DFT results

YSc3In2N6 (P2/m), neutral Sc-on-In antisite, 24-atom cell; HSE06; computed largest E$_g$ near the Fermi energy: 1.821 eV; computed ε(lowest unoccupied) − ε(highest occupied): 1.821 eV
BCuS$_2$ (I$\bar{4}$2d, #122), nickel substitutional on boron (Ni$_{\mathrm{B}}$), 1 of 10 replaced; r²SCAN; computed largest E$_g$ near the Fermi energy: 1.596 eV; computed ε(lowest unoccupied) − ε(highest occupied): 0.000 eV; vs experiment: undoped BCuS2 (I-42d): band gap 3.61 eV (powder, UV-Vis diffuse reflectance)
As$_2$Ga$_6$P$_3$Sb (Pm, #6), neutral interstitial fluorine (F$_{\mathrm{i}}$), supercell of 24 atoms; PBEsol+D3; computed largest E$_g$ near the Fermi energy: 0.422 eV; computed ε(lowest unoccupied) − ε(highest occupied): 0.000 eV
ClSi$_{31}$ (R3m, #160); MS0 (remark: doubtful: the moment doesn't fit the electron count, so bands are partly filled on this k-mesh); computed largest E$_g$ near the Fermi energy: 0.393 eV; computed ε(lowest unoccupied) − ε(highest occupied): 0.000 eV
O$_2$Sr (Cmcm, #63); r2SCAN+rVV10; computed largest E$_g$ near the Fermi energy: 2.937 eV; computed ε(lowest unoccupied) − ε(highest occupied): 2.937 eV
FeO$_6$Sr$_2$Ta (Fm$\bar{3}$m, #225); HSE06 (remark: not the ground state); computed largest E$_g$ near the Fermi energy: 2.791 eV; computed ε(lowest unoccupied) − ε(highest occupied): 2.791 eV; largest on-site spin moment: 4.242 Bohr magnetons; vs experiment: FeO6Sr2Ta (alloy, Pnma): band gap 2.08 eV (nanostructure, diffuse reflectance)
CsK2Au3Sb2 (R-3m), Ba substituting for Cs, 1 in 4; LAK; computed largest E$_g$ near the Fermi energy: 0.862 eV; computed ε(lowest unoccupied) − ε(highest occupied): 0.000 eV
minium (O$_4$Pb$_3$), bromine substitutional on oxygen (Br$_{\mathrm{O}}$) (site 1 of 2), 1 of 16 replaced; r²SCAN; computed largest E$_g$ near the Fermi energy: 1.107 eV; computed ε(lowest unoccupied) − ε(highest occupied): 0.000 eV; vs experiment: undoped O4Pb3 (red lead, P42/mbc): band gap 2.14 eV